First-principles data

[DFT (r2SCAN)] Zr8Ni2AlGa (P422): V/N = 19.5 Å3/atom
[DFT (r2SCAN)] ZrPbO4 (I41md): V/N = 13.5 Å3/atom
[hybrid DFT (HSE06)] Ti2Co2Cu (P4/mbm): V/N = 12.9 Å3/atom
[DFT (r2SCAN)] YPd2Cu (Fmmm): V/N = 16.9 Å3/atom
[DFT (r2SCAN)] Ba3Mg6Pt3Ag2Au (Fmm2): V/N = 24.3 Å3/atom
[DFT-PBEsol] CoCu5Al4 (C2/m): V/N = 13.1 Å3/atom
[DFT-PBEsol] RuCu3Ni5 (Imm2): V/N = 11.1 Å3/atom
[WC] RbKAuBr4 (Pmmm): V/N = 35.3 Å3/atom
[MACE-MPA-0 (machine-learned potential)] hexagonal YH3O3: V/N = 8.8 Å3/atom; vs observed: volume = 8.59 Å³/atom (diffraction)
[DFT-PBEsol] ZrGe (Cmcm): V/N = 18.3 Å3/atom
[DFT-PBEsol] antimony oxysulfide (Sb2OS2) (Cmc21): V/N = 20.7 Å3/atom; vs observed: Sb2OS2 (P-1): volume = 22.01 Å³/atom (diffraction)
[DFT (r2SCAN)] Ag2GaS3 (Cc): V/N = 21.9 Å3/atom
[DFT (r2SCAN)] Cd4FeOTe4 (I-4): V/N = 29.1 Å3/atom
[MACE-MPA-0 (machine-learned potential)] Pd4Cd3Ag2 (Immm): V/N = 17.4 Å3/atom
[OFR2] InGaCrAlO6 (R3): V/N = 10.0 Å3/atom
[hybrid DFT (HSE06)] KLiCdO2 (C2/m): V/N = 15.4 Å3/atom
[PET-OMat-S (machine-learned potential)] Co2Fe2PdPtNi2 (P2/m): V/N = 12.4 Å3/atom
[DFT (r2SCAN)] La5SiTe4 (I4/m): V/N = 33.7 Å3/atom
[MACE-MPA-0 (machine-learned potential)] MnCoFe6Pd2Ni2 (Pm): V/N = 12.4 Å3/atom
[r2SCAN+D3(BJ)] HfP2O6F2 (P-3m1): V/N = 13.5 Å3/atom
[rVV10] ZrWMoS6 (Cm): V/N = 19.8 Å3/atom
[MACE-MPA-0 (machine-learned potential)] CrRhAs (P-62m) (remark: not the ground state): V/N = 15.1 Å3/atom; vs observed: volume = 14.58 Å³/atom (diffraction)
[MACE-MPA-0 (machine-learned potential)] Rb2CdZn2O4 (C2/m): V/N = 17.0 Å3/atom
[DFT-PBEsol] Ba5P3 (P63/mcm): V/N = 34.4 Å3/atom